1. monoclinic As2 Br2 O1 Se1 (Pm): rVV10 mean atomic volume 24.7 A^3/atom
2. cubic Ga1 Li1 Ni1 Ru1 (F-43m): PBEsol mean atomic volume 12.0 A^3/atom
3. monoclinic Nb2 Ni2 Zn3 (C2/m), -1% uniaxial strain along [010]: r2SCAN mean atomic volume 14.0 A^3/atom
4. orthorhombic Al1 Nb4 (Fmmm), +1.5% uniaxial strain along [001]: r2SCAN mean atomic volume 17.6 A^3/atom
5. hexagonal Ni1 Sb2 V1 (P6_3/mmc): MACE-MPA-0 (machine-learned potential) mean atomic volume 19.1 A^3/atom
6. cubic barium vanadium sulfide (Pm-3m), at 2 GPa: PET-OMat-S (machine-learned potential) mean atomic volume 21.0 A^3/atom [experimental value: BaVS3 (P63/mmc) at ambient pressure: volume = 22.06 Å³/atom (diffraction)]
7. monoclinic C2H8IN (C2/m): r²SCAN+D4 mean atomic volume 11.4 A^3/atom
8. CaScCuS3 (Cmcm): BEEF-vdW mean atomic volume 19.4 A^3/atom
9. orthorhombic Ag1 Au2 Cd2 Mg1 Y3 (Ama2): PET-MAD-S 1.6 (machine-learned potential) mean atomic volume 22.7 A^3/atom
10. tetragonal Al2 Lu1 Pt2 (P4/nmm): r2SCAN mean atomic volume 17.8 A^3/atom
11. Nb2GaC MAX phase (P63/mmc): r2SCAN mean atomic volume 14.4 A^3/atom
12. tetragonal Cu1 Mg1 S1 Te1 (P4/mmm), at 1.5 GPa: SCAN mean atomic volume 19.2 A^3/atom
13. tetragonal Au1 Ir2 Zr1 (P4/mmm), +1% uniaxial strain along [001]: PET-OMAD-S (machine-learned potential) mean atomic volume 15.9 A^3/atom
14. InGeP (P3m1): SG4 mean atomic volume 24.4 A^3/atom
15. CO2 (P42/mnm): HSE06+D3 (remark: doubtful: two programs disagree under rVV10) mean atomic volume 15.2 A^3/atom [experimental value: CO2 (Pa-3): volume = 14.82 Å³/atom (150 K, diffraction)]
16. orthorhombic Al1 Ru1 Ta1 (Amm2): PET-MAD-S 1.6 (machine-learned potential) mean atomic volume 15.3 A^3/atom